K₃As (space group Fm3̄m); HSE06; calculated band gap: 1.4 eV
Ge₂SSe (space group Pmn2₁); PBE0@PBE; calculated band gap: 2.0 eV; vs measured: Ge2SSe (alloy, Pnma): band gap = 1.38 eV (polarised absorption and photoreflectance)
InAl₃N₄ (space group Pm), (001) in-plane biaxial strain of +1.5%; PBE; calculated band gap: 1.9 eV
V₂MnCoBi₂ (space group R3m); PBE; calculated band gap: 0.3 eV